According to r²SCAN, Ru2TaHf in Fm-3m (remark: the magnetic order is undecided) has a magnetic moment of 0.08 μB/atom. According to r²SCAN, CdIn2GeN4 in I-4 has a shear modulus of 63 GPa and a Young's modulus of 166 GPa. At the HSE06 level, NiRaC2 in P4/nmm shows a calculated band gap of 0.95 eV. At the HSE06 level, wurtzite BP in P63mc shows a formation energy of -0.48 eV/atom. As measured, BP (F-43m) has a formation enthalpy of -0.5984 eV/atom (298 K, fluorine combustion calorimetry). At the r²SCAN level, B6Sb in P-3m1 shows a magnetic moment of 0.00 μB/atom. According to r2SCAN+rVV10, ordered NaSe0.5S0.5 in P-3m1 has a volume of 22.9 Å³/atom. At the r²SCAN level, interstitial H in Be3AlN3 in P63/mmc shows a binding energy of one added H atom of -3.63 eV. According to r2SCAN+rVV10, Cd14TiTe16 in P-42m has a shear modulus of 12 GPa and a Young's modulus of 34 GPa. According to r²SCAN, SnHPO3 in C2/m has a shear modulus of 8 GPa and a Young's modulus of 19 GPa. According to r²SCAN, Mg5InGa6Al3Te20 in C2 has a shear modulus of 17 GPa and a Young's modulus of 42 GPa. According to r²SCAN, SnHf3O8 in P2/c has a magnetic moment of 0.00 μB/atom. According to r²SCAN, MoRbS2 in P2_1/m has a density of 4.64 g/cm³, an energy above competing phases of 126 meV/atom and a cohesive energy of 4.03 eV/atom. According to r2SCAN+rVV10, Ti4CrO11 in P2_1/m has a density of 3.87 g/cm³, an energy above competing phases of 48 meV/atom and a cohesive energy of 6.33 eV/atom. According to r2SCAN+U, TiSi2O6 in C2 has a magnetic moment of 0.00 μB/atom. According to G0W0 with spin-orbit coupling, GaGeAsO6 in P312 has a calculated band gap of 4.50 eV. At the r²SCAN level, Mo6MgCaS8 in P1 shows a density of 4.94 g/cm³, an energy above competing phases of -3 meV/atom and a cohesive energy of 4.91 eV/atom. According to the study of doping limits (r2SCAN+rVV10, against HSE06's band edges), Be2TeSe in I-42d has a p-type doping limit above the valence-band top of -0.69 eV, a n-type doping limit below the conduction-band bottom of 0.51 eV and a higher doping limit of 0.51 eV. According to r²SCAN, ZnRh2Te (11-23) in R-3m has a surface energy of 0.99 J/m2. At the r2SCAN+U level, WTiO5 in C2 shows a formation energy of -2.61 eV/atom. According to r2SCAN+rVV10, BeAu2O4 in I41/a has a formation energy of -0.90 eV/atom. According to r²SCAN, Ga4BeCo5 (001) in P4/mmm has a surface energy of 2.32 J/m2. According to r²SCAN, Al10MgNa2O16F2 in P3m1 has a volume of 11.4 Å³/atom. According to r²SCAN, Al9Ir2La (10-10) in P6/mmm has a surface energy of 1.21 J/m2. According to r²SCAN, ordered MgHf0.5Ti0.5N2 in Cm has a formation energy of -1.59 eV/atom. At the HSE06 level, NiGe64 in R-3m shows a calculated band gap with spin-orbit coupling of 0.41 eV. According to PBEsol, with faces that a learned potential relaxed and DFT didn't, Pd3NaAsP5 in C2/c has a formation energy of a 5 nm particle, from slabs that a learned potential relaxed and DFT didn't of -0.306 eV per atom. At the r²SCAN level, MnFeCoSb in P21/m shows a mean surface energy of the equilibrium shape of 0.91 J/m², a share of the equilibrium shape on its main form of face of 26 %, a flatness of the equilibrium shape of 1.15, an elongation of the equilibrium shape of 1.36, a sphericity of the equilibrium shape of 0.88 and a formation energy of a 5 nm particle of 0.131 eV per atom. According to r2SCAN+U, Sn2NiF6 in Pa-3 has a largest atomic moment of 1.75 μB, a magnetisation of 0.00 T and a lead of parallel spins over the best other order of -1 meV per magnetic atom. At the HSE06 level, InLaSrSeS3 in Pnma shows a calculated least direct gap of 2.46 eV. At the r²SCAN level, TaGaSi in Fdd2 shows a magnetic moment of 0.00 μB/atom. At the r2SCAN+rVV10 level, a neutral vacant selenium site in AlCa3NaAs2Se2 in P2_1/c (Se-rich) shows a formation energy of 5.21 eV. According to HSE06, FeK4Sb3S8 in P-1 has a calculated least direct gap of 2.16 eV and a calculated band gap with spin-orbit coupling of 2.14 eV.